Calculated properties

With DFT (LDA), we obtain for the Fe3CoB2(110) surface in Fmm2 (5.3 Å film) a mean distance to the closest neighbouring atom of 2.019 angstrom, a distance between the top and bottom atomic planes of the slab of 4.535 angstrom and a minimum distance between any two atoms of 1.946 angstrom.
Calculations on substitutional Zr on the Ti site in lithium titanium silicate in P4/nmm (1 in 4) with DFT-PBEsol yield a computed widest band gap in the vicinity of the Fermi level of 3.267 eV and a computed highest occupied to lowest unoccupied eigenvalue gap of 3.267 eV.
Calculations on a neutral Zn-on-Cu antisite in Ca3ZnCu2O6 in P2/m (24-atom cell) with DFT-PBE yield a mean radial displacement of the defect's first coordination shell (positive outward) of 0.029 angstrom and a greatest distance moved by any host atom of 0.038 angstrom.
With DFT-PBE, we obtain for the AuCoAs2(10-10) surface in P-3m1 (10.0 Å film) a γ_surf of 0.52 J m-2.
Calculations on a (001) thin film of stannic oxide (about 8 Å thick, with Ge for the outermost Sn) with PBE+D3(BJ) yield an electron affinity χ of 6.86 eV.
Calculations on Mg substituting for In in CuAu-ordered InGaP2 in P-4m2 (1 in 8) with DFT-PBE yield a ΔE_sub of 0.09 eV.
Calculations on a 2D form of MnSnH3 in Cmcm (2 layers) with PBE+D3(BJ) (remark: doubtful) yield a thickness between the outermost atoms of 12.60 angstrom and a mean interlayer spacing ⟨d⟩ of 7.087 angstrom.
With PET-OMat-S (machine-learned potential), we obtain for Sn3SiGe in Pm a volume per atom of 30.5 Å3/atom.
Calculations on the B2 TiRu(110) surface in Pm-3m (6.5 Å film) with DFT-PBEsol (remark: doubtful: it includes the strain energy of another functional's geometry) yield a γ_surf of 2.87 J m-2.
In experiments on MoSSe (Janus 1H monolayer, P3m1), the optical gap is 1.75 eV (monolayer, 77 K, photoluminescence). Calculations on MoSSe in P-6m2 with revPBE yield a computed widest band gap in the vicinity of the Fermi level of 0.648 eV and a computed highest occupied to lowest unoccupied eigenvalue gap of 0.648 eV.
With PW91, we obtain for the Ga2Al3P3As2(100) surface in Imm2 (5.9 Å film) an ionization energy of 5.50 eV.
Calculations on InAlAsP in Pmn21 with DFT (LDA) yield a volume per atom of 23.3 Å3/atom.